First-principles data

formula, symmetry, system, method, remark, result, experiment
InRbAsH, P3m1, -, DFT-PBEsol, doubtful, static dielectric constant ε_0 12.6, -
Cu₂BeSiS₄, I-42m, +3% isotropic strain within the (100) plane, DFT-r2SCAN, -, lowest zone-center optical phonon frequency (negative if imaginary) 102.8 cm⁻¹; average high-frequency dielectric constant 6.580; isotropically averaged refractive index n(λ → ∞) 2.565, -
LiCaP, P6₃/mmc, -, rev-vdW-DF2, -, electron effective mass 0.50 mₑ, -
SnBe₂GeP₄, I-4, -, DFT-HSE06, -, cell parameter a 5.284 angstrom; unit-cell parameter c 10.62 angstrom; density 3.732 g/cm3; mean nearest-neighbour (NN) spacing 2.234 angstrom; shortest Be nearest-neighbour distance 2.170 angstrom; maximum distance from Be to its first-shell neighbors 2.198 angstrom, -
NbLuMg₂O₆, R3, -, r2SCAN+D3(BJ), -, average high-frequency dielectric constant 4.095; isotropically averaged refractive index n(λ → ∞) 2.024; birefringence Δn (n_e − n_o) -0.037, -
CoIrMoW, Pmmm, +1.2% isotropic strain within the (001) plane, DFT-HSE06, -, calculated E_g 0.00 eV, -
TlY₂CsSe₄, P-6m2, uniaxial strain ε = -0.5% along [0001], DFT-PBEsol, without LO-TO splitting, ω_max(Γ) 224 cm⁻¹, -
WCd₂MgO₆, R3, -, OFR2, -, calculated lowest direct bandgap 2.593 eV, -
Be₂KCsBr₆, Cm, -, DFT-r2SCAN, without LO-TO splitting, ω_max(Γ) 541 cm⁻¹, -
Pt₂NiIr₂, R-3m, -, optPBE-vdW, -, volume 14.6 Å^3/atom, -
AlB₂N₃, Cm, -, MS-B86bl, -, calculated E_g 3.07 eV, -
In₅PAs₄, I-4, -, GFN1-xTB (tight binding), -, lowest zone-center optical phonon frequency (negative if imaginary) 39.95 cm⁻¹, -
AgMg3Zn2, Amm2, -, DFT-HSE06, -, formation energy -0.09 eV per atom, -
Cu2CdGeS2Se2, Fmm2, -2.4% biaxial strain in the (001) plane, PET-OMAD-S (machine-learned potential), -, energy difference ΔE with respect to the unstrained lattice 5.834 meV atom⁻¹; mean in-plane stress (negative in compression) -1.909 GPa, -
La₂C₂N₄ClF, Pm, -, PET-MAD-S 1.6 (machine-learned potential), -, elastic Debye temperature θ_D 362.1 K, -
GaLaOSe₂, Pbcm, -, DFT-PBEsol, -, average high-frequency dielectric constant 8.591; isotropically averaged refractive index n(λ → ∞) 2.931, -
CaCu2Ge2, I4/mmm, -, optB88-vdW, doubtful: it includes the strain energy of another functional's geometry, formation energy -0.38 eV per atom, -
Ge₃As₄, Fd-3m, -, mTASK, -, electronic DOS in a window of about ±0.4 eV centered on the Fermi energy 0.469 states/eV per atom, -
W₂MoN₆, C222, -, DFT-r2SCAN, doubtful: two programs disagree under PBEsol, hole effective mass (harmonic mean over directions) 0.747 mₑ, -
PdZr₈, I4/mmm, -, DFT-r2SCAN, -, volume 21.8 Å^3/atom, -
TaSc₂LiO₆, R3, +1.5% isotropic strain within the (0001) plane, DFT-HSE06, -, calculated E_g 5.95 eV, -
BiLaK₂S₄, P2/m, -, SevenNet-l3i5 (machine-learned potential), -, volume 28.7 Å^3/atom, -
Al₂AsSb, R3m, uniaxial strain ε = +3% along [0001], MACE-MPA-0 (machine-learned potential), -, "energy difference ΔE with respect to the unstrained lattice 6.571 meV atom⁻¹; σ (uniaxial, tension positive) 2.630 GPa", -
Cu₃GeN, Pm-3m, -, N12, -, volume 12.2 Å^3/atom, -
LiRhTe2, P-3m1, -, PET-MAD-S 1.6 (machine-learned potential), -, lowest zone-center optical phonon frequency (negative if imaginary) 133.6 cm⁻¹, -
AlGaP₂, P2/m, -, DFT-r2SCAN, -, Voigt–Reuss–Hill shear modulus 52.54 GPa; E_VRH 129.6 GPa; ν_H 0.233; empirically predicted hardness H_V 7.934 GPa; v_L (polycrystal) 6.892 km/s, -
AlVC₂, P3m1, -, DFT-PBEsol, -, stiffness matrix element C13 104.5 GPa; stiffness matrix element C33 280.8 GPa; stiffness matrix element C44 92.29 GPa; direction-averaged Drude plasma frequency 3.642 eV; Drude ħω_p (ab-plane component) 3.392 eV; intraband plasma frequency ω_p (E ∥ c) 4.097 eV, -
Mn₂CaP₂, P-3m1, -, TPSS, -, net spin moment 0.84 μB per atom, -
BiIrP, P2₁/c, -, DFT-HSE06, -, hole effective mass (harmonic mean over directions) 0.344 mₑ, -
Ga₂Au₂ScCa, P-3m1, same cell size and shape as SrScAu₂Ga₂, BEEF-vdW, -, electronic DOS in a window of about ±0.2 eV centered on the Fermi energy 0.491 states/eV per atom, -
RhCaP, P6₃/mmc, -, DFT-r2SCAN, -, density 4.943 g/cm3; mean nearest-neighbour (NN) spacing 2.567 angstrom; cell parameter a 3.948 angstrom; unit-cell parameter c 8.661 angstrom; mean distance between the rhodium site and the 3 closest atoms 2.279 angstrom, -
ZnTe, -, uniaxial strain ε = -1.6% along [111], DFT-PBEsol, without LO-TO splitting, ω_max(Γ) 187 cm⁻¹, "unstrained ZnTe (zinc blende, F-43m): highest zone-centre phonon 177 cm⁻¹ (single crystal, 300 K, off-resonance Raman)"